In experiments on PdTe2 (P-3m1), the volume is 23.90 Å³/atom (113 K, diffraction). Calculations on PdTe2 [P-3m1] with r2SCAN yield a volume of 25.1 Å³ per atom.
When CsB3O5 (P212121) is measured, the volume is 13.49 Å³/atom (diffraction). With PBEsol, we obtain for cesium triborate [P212121] a volume of 13.6 Å³ per atom.
Measurements on ScRu (Pm-3m) find a volume of 16.43 Å³/atom (diffraction). Calculations on B2 ScRu with rVV10 yield a volume of 16.8 Å³ per atom.
Calculations on LuNiC2 [Amm2] with BEEF-vdW yield a volume of 11.8 Å³ per atom.